Computed values

When CsNO (space group Amm2) is calculated with LDA, the lowest zone-center optical phonon frequency (negative if imaginary) is 129.3 1/cm. When TaRu3N4 (space group P-3m1) is calculated with GGA-PBE, the formation energy from the elements is 0.33 eV per atom. We ran GGA-PBE on Ta2Nb2MoC5 (space group R-3m) (under biaxial strain of +1% in the (0001) plane) and found that its mean density of states in a window of roughly ±0.2 eV centred on EF is 0.418 states/eV per atom, its strain energy Es is 3.902 meV/atom and its average of the two in-plane principal stresses (tension taken as positive) is 5.623 GPa. We ran GGA-PBE on Ba3WS6 (space group Fm-3m) (external pressure of 3 GPa) and found that its average volume per atom is 28.2 Å³/atom. We ran GGA-PBEsol on Co2RuSi6 (space group P-3m1) and found that its calculated density is 5.406 g/cm3, its mean nearest-neighbor separation is 2.288 Å, its lattice parameter a is 3.775 Å, its c lattice constant is 9.646 Å and its average distance from the Ru site to its 8 nearest neighbors is 2.447 Å. When ZrVMnOs (space group F-43m) is calculated with PW91, the mean density of states in a window of roughly ±0.4 eV centred on EF is 0.493 states/eV per atom. When BNbO4 (space group I4_1/amd) is calculated with WC, the calculated energy band gap is 2.67 eV. We ran PBE+U on SrCo4O7 (space group C2/c) and found that its average volume per atom is 14.5 Å³/atom. When Sr2HfRuO6 (space group I4/m) (under biaxial strain of -2% in the (100) plane) is calculated with SevenNet-0 (machine-learned potential), the average volume per atom is 13.0 Å³/atom. We ran r²SCAN+rVV10 on Al5P2As3 (space group R3m) (remark: doubtful: it includes the strain energy of another functional's geometry) and found that its formation energy from the elements is -0.64 eV per atom. When CsPbClI2 (space group Pmmm) is calculated with PET-OMAD-S (machine-learned potential), the GH is 4.54 GPa, the E_Hill is 12.48 GPa, the νH is 0.375, the aggregate compressional wave velocity VP is 2.137 km s⁻¹, the transverse sound velocity vt of the polycrystalline aggregate is 0.956 km s⁻¹ and the Debye temperature (elastic) is 92.31 K. When TiSi4C5 (space group P3m1) is calculated with GFN1-xTB (tight binding), the C13 is 95.77 GPa, the C33 is 355.2 GPa and the C44 is 68.91 GPa. We ran r²SCAN on Hf6FeTeS (space group P-6) and found that its mean density of states in a window of roughly ±0.2 eV centred on EF is 0.602 states/eV per atom. We ran rSCAN on ScInN2 (space group P-3m1) and found that its average electron effective mass is 0.42 m_0. We ran GGA-PBE on CsPbI3 (space group P4/mbm) and found that its average electron effective mass is 0.20 m_0. We ran GGA-PBEsol on NbTi5O12 (space group C2/m) (under biaxial strain of -0.8% in the (001) plane) and found that its lattice parameter a is 8.746 Å, its b-axis length is 6.518 Å, its c lattice constant is 7.193 Å, its calculated density is 4.614 g/cm3, its mean nearest-neighbor separation is 1.941 Å and its min. O–1NN distance is 1.910 Å. When TaNbC2 (space group R-3m) is calculated with GGA-PBEsol, the mean density of states in a window of roughly ±0.2 eV centred on EF is 0.333 states/eV per atom and the average Fermi velocity is 7.579 10⁵ m/s. We ran PW91 on a sheet of chromic iodide (CrI3) and found that its E_vac − E_CBM is 4.56 eV. When cubic perovskite RbZnF3 (space group Pm-3m) is calculated with vdW-DF, the lowest zone-center optical phonon frequency (negative if imaginary) is 100.9 1/cm. We ran GGA-PBE on NbTa2Si6 (space group C222) and found that its calculated density is 7.840 g/cm3, its mean nearest-neighbor separation is 2.583 Å, its lattice parameter a is 4.806 Å, its b-axis length is 8.327 Å, its c lattice constant is 6.598 Å and its average distance from the Ta site to its 10 nearest neighbors is 2.714 Å. When ScBa2BiO6 (space group P4/mmm) (ordering with P4/mmm symmetry, 67% of pairs unlike) is calculated with r²SCAN+rVV10, the calculated energy band gap is 1.20 eV. When TiVO4 (space group I-4m2) (initial space group: Pmn21) is calculated with GGA-PBEsol, the average volume per atom is 10.9 Å³/atom. When SrCaPt3O8 (space group R3m) is calculated with GGA-PBEsol (remark: doubtful: it includes the strain energy of another functional's geometry), the formation energy from the elements is -1.52 eV per atom. We ran WC on La2CuVO6 (space group P4/mmm) and found that its mean density of states in a window of roughly ±0.2 eV centred on EF is 0.362 states/eV per atom, its spin polarization ratio near the Fermi energy is 54.09 % and its highest spin moment of any atom is 0.606 Bohr magnetons. We ran GGA-PBE on InYAs2N4 (space group Pmm2) (lattice fixed to that of InYAl2N4) and found that its mean nearest-neighbor separation is 2.027 Å and its average distance from the As site to its 3 nearest neighbors is 2.006 Å. When MoSSe (space group P-3m1) is calculated with GFN1-xTB (tight binding) (remark: doubtful: it relaxed to a cell whose proportions differ from the given one's by over 8%), the average volume per atom is 19.0 Å³/atom. We ran WC on HfZr5N6 (space group P-6m2) (remark: doubtful: it includes the strain energy of another functional's geometry) and found that its formation energy from the elements is -1.89 eV per atom. We ran HSE06@PBE on low cristobalite (silicon(IV) oxide) and found that its calculated minimum direct band gap is 7.433 eV. As measured, SiO2 (P42/mnm) has an optical gap of 8.75 eV (single crystal, 290 K, optical absorption threshold). We ran GGA-PBE on SrCaNb2O6 (space group P4/mmm) and found that its K0 is 176 GPa. We ran r²SCAN on Mn4GaAlP4 (space group C2/m) (remark: doubtful: it includes the strain energy of another functional's geometry) and found that its formation energy from the elements is -0.06 eV per atom. When MnFePd3Ni3 (space group Pmmm) (external pressure of 4.5 GPa) is calculated with CHGNet 0.3.0 (machine-learned potential), the average volume per atom is 12.6 Å³/atom. When Li2IrMoO6 (space group R-3) is calculated with GGA-PBE, the average volume per atom is 10.3 Å³/atom.